DFT results

Compound & Space group & Theory & Result & experiment \\
\hline
YPSe3S & P-1 & r2SCAN+rVV10 & elastic constant (C44) 6.7 GPa; elastic constant (C55) 12.9 GPa; elastic constant (C66) 7.6 GPa; elastic constant (C14) 1.6 GPa; elastic constant (C15) -6.6 GPa; elastic constant (C16) -12.0 GPa & - \\
orthorhombic YSc₂Cu₄Ge₂Si₂ & Immm, #71 & r²SCAN & mean Bader charge (Y) 1.64 e; mean Bader charge (Sc) 1.57 e; mean Bader charge (Cu) -0.31 e; mean Bader charge (Ge) -1.18 e; mean Bader charge (Si) -0.59 e & - \\
monoclinic C₅H₂Br₂S₃ & P2₁/c, #14 & r2SCAN+rVV10 & hole mass (at 16° from [101]) 4.5 m_e; hole mass (along b) 9.2 m_e; hole mass (at 9° from [10−1]) 9.7 m_e & - \\
rhombohedral La₈GeP₃Te₄ & R-3m, #166 & r2SCAN+rVV10 & states at the Fermi level 0.42 per eV per atom & - \\
tetragonal KIrPtGe₂ & I-4m2, #119 & r²SCAN & states at the Fermi level per eV per atom of its element (Ir 5d) 0.24; states at the Fermi level per eV per atom of its element (Pt 5d) 0.12; states at the Fermi level per eV per atom of its element (Ge 4s) 0.037; states at the Fermi level per eV per atom of its element (Ge 4p) 0.28 & - \\
tetragonal TiSnO₄ & I4₁md, #109 & r²SCAN & electrons per atom (filled shells, Ti 3d) 1.9; band centre from the valence band top (filled shells, Ti 3d) -3.43 eV; electrons per atom (filled shells, Sn 5s) 0.6; band centre from the valence band top (filled shells, Sn 5s) -6.72 eV; electrons per atom (filled shells, Sn 5p) 0.8; band centre from the valence band top (filled shells, Sn 5p) -4.23 eV & - \\
monoclinic ruthenium monosilicide & C2/m, #12 & r²SCAN & interband ε2 (0.5 eV) 17; interband ε2 (0.75 eV) 18; interband ε2 (1 eV) 22; interband ε2 (1.25 eV) 19; interband ε2 (1.5 eV) 19; interband ε2 (2 eV) 13 & - \\
monoclinic MnPt₂Te₆ & C2/m, #12 & r2SCAN+rVV10 & magnetisation 0.16 T; spin polarisation at Fermi level 63 % & - \\
hexagonal beryllium polonide & P6₃mc, #186 & r2SCAN+rVV10 & nearest neighbours (Be–Po) 2.53 Å & - \\
tetragonal Y₈InSe₄ & I4/m, #87 & r2SCAN+rVV10 & interband ε2 (0.5 eV) 41; interband ε2 (0.75 eV) 39; interband ε2 (1 eV) 28; interband ε2 (1.25 eV) 21; interband ε2 (1.5 eV) 16; interband ε2 (2 eV) 12 & - \\
rhombohedral zinc & R-3m, #166 & r²SCAN & calculated band gap 0.00 eV & Zn (P63/mmc): band gap = 0 eV (a metal, no gap) \\
monoclinic Sc₃Np(BO₃)₄ & C2, #5 & r²SCAN & formation energy -3.24 eV/atom & - \\
Rb3MnGe2Br9 & P-3m1 & r2SCAN+U+rVV10 & electron mass (in the ab plane) 0.33 m_e; electron mass (along c) 0.37 m_e & - \\
monoclinic Li₄AlRuO₆ & C2, #5 & r²SCAN & net magnetic moment 0.00 μB/atom & - \\
CsHgAsSe3 & P21/c & r2SCAN+rVV10 & mean electron effective mass 0.82 m_e & - \\
tetragonal Mn₂CoAl & P4mm, #99 & r²SCAN & absorption of a small sphere in water (400 to 700 nm) 12 μm²/μm³; absorption of a small sphere in water (700 to 1350 nm) 5.3 μm²/μm³ & - \\
rhombohedral Y₈Pt₃AsTe₄ & R-3m, #166 & r2SCAN+rVV10 & mean Bader charge (Y) 1.76 e; mean Bader charge (Pt) -2.21 e; mean Bader charge (As) -1.91 e; mean Bader charge (Te) -1.39 e & - \\
monoclinic ZnVF₅ & C2/c, #15 & HSE06 & sizes of the largest moments within atomic spheres (V) 1.52 μB & - \\
monoclinic NbV₃O₈ & Cm, #8 & HSE06 & calculated band gap 2.22 eV & - \\
FeCo4Ir & P4/mmm & r²SCAN & site moments (Fe) 3.03 μB; site moments (Ir) 0.89 μB & - \\
Fr2TeO2F4 & C2/m & r²SCAN & bulk over shear modulus 2.23; longitudinal sound speed 2.41 km/s; transverse sound speed 1.27 km/s; mean sound speed 1.42 km/s; Debye temperature 155 K; minimum lattice thermal conductivity 0.37 W/(m K) & - \\
Na3MnSb2Se6 & C2/m & r²SCAN & site moments (Mn) 4.39 μB & - \\
rhombohedral Cs₂Rb₂ZnP₂ & R-3m, #166 & r2SCAN+rVV10 & mean Bader basin volume (Cs) 42.5 Å³; mean Bader basin volume (Rb) 32.6 Å³; mean Bader basin volume (Zn) 26.1 Å³; mean Bader basin volume (P) 46.4 Å³ & - \\
trigonal Sc₂Pt₃In & P-3m1, #164 & r²SCAN & mean Bader charge (Sc) 1.69 e; mean Bader charge (Pt) -1.36 e; mean Bader charge (In) 0.69 e & - \\